Computed values

## CuSiO₃ in Pmma, (001) in-plane biaxial strain of -2.4%
HSE06+D3(BJ) results
remark: not the ground state
highest spin moment of any atom: 0.747 μ_B

## Ca₂Au₂Ga₃Al in Cm, uniaxial strain ε = +1.2% along [100]
MACE-MPA-0 (machine-learned potential) results
energy relative to the unstrained structure: 0.804 meV atom⁻¹
σ_uniaxial (tensile > 0): 1.056 GPa

## Sr₂Pd₄As₃Pb in P4̄m2, biaxially strained by -2.25% in the (110) plane, cell otherwise fixed
MACE-MPA-0 (machine-learned potential) results
energy relative to the unstrained structure: 11.56 meV atom⁻¹
average of the two in-plane principal stresses (tension taken as positive): -4.058 GPa

## FeIr3Ga2 in P4/mmm, +1% biaxial strain in the (110) plane
DFT-PBEsol results
lattice parameter a: 2.997 angstrom
c lattice constant: 9.133 angstrom
calculated density: 15.63 g/cm^3
average nearest-neighbor distance ⟨dNN⟩: 2.580 angstrom
minimum distance from Ir to its nearest neighbors: 2.568 angstrom
d_max from Ir to its first coordination shell: 2.644 angstrom

## Fr2KI3 in P-3m1, P-3m1 order with 33% unlike pairs
PET-MAD-S 1.6+D3(BJ) (machine-learned potential) results
average volume per atom: 54.1 Å^3/atom

## GeS2 in I-42d, +3% uniaxial strain along [001]
DFT-HSE06 results
calculated band gap: 3.76 eV
experiment: unstrained GeS2 (phase not stated): band gap 3.4 eV

## C₆H₂B₂Cl₂O₄ in P1̄, at a pressure of 2 GPa
r2SCAN+D3(BJ) results
lattice parameter a: 4.166 angstrom
b-axis lattice constant: 6.537 angstrom
c lattice constant: 7.187 angstrom
calculated density: 2.110 g/cm^3
average nearest-neighbor distance ⟨dNN⟩: 1.345 angstrom
minimum distance from B to its nearest neighbors: 1.377 angstrom
experiment: C6H2B2Cl2O4 (P-1): a = 4.411, b = 6.761, c = 7.515 Å (100 K, diffraction, on the paper's own axes)

## H-type La2Si2O7 in P-1, -0.8% uniaxial strain along [010]
DD-RSH-CAM results
calculated smallest valence-to-conduction band gap at the same k-point: 8.645 eV

## tetragonal PtS, (001) in-plane biaxial strain of +1.5%
rSCAN results
remark: doubtful
hole effective mass (harmonic mean over directions): 0.483 m_0

## Rh4Co5 in I4/mmm
PET-OMat-S (machine-learned potential) results
C44: 137.8 GPa
isotropic Poisson ratio (VRH): 0.160
longitudinal sound speed in the polycrystalline material: 4.732 km s⁻¹
polycrystalline transverse sound velocity: 3.012 km s⁻¹
Debye temperature ΘD from the average sound velocity: 425.7 K

## NbVPt₁₄ in P1̄
HSE12s results
calculated band gap: 0.00 eV

## Nb₂Se₃ in P2₁/m, (100) in-plane biaxial strain of +1.2%
GFN1-xTB (tight binding) results
calculated band gap: 0.00 eV
experiment: unstrained Nb2Se3 (P21/m): band gap 0 eV (a metal, no gap)

## Pd7Sn in Fm-3m
SCAN results
remark: doubtful: it includes the strain energy of another functional's geometry
formation energy from the elements: -0.26 eV/atom

## Au₃PdIn₂ in P3m1
DFT-r2SCAN results
remark: doubtful: it includes the strain energy of another functional's geometry
formation energy from the elements: -0.14 eV/atom

## Pt₂AsN₃ in P2₁
DFT-r2SCAN results
lattice parameter a: 5.125 angstrom
b-axis lattice constant: 5.083 angstrom
c lattice constant: 5.885 angstrom
calculated density: 11.02 g/cm^3
average nearest-neighbor distance ⟨dNN⟩: 1.723 angstrom
β (conventional cell): 94.14 degrees

## Ti4Mn3Pd in P4/mmm, +0.8% uniaxial strain along [110]
DFT-PBEsol results
average volume per atom: 13.4 Å^3/atom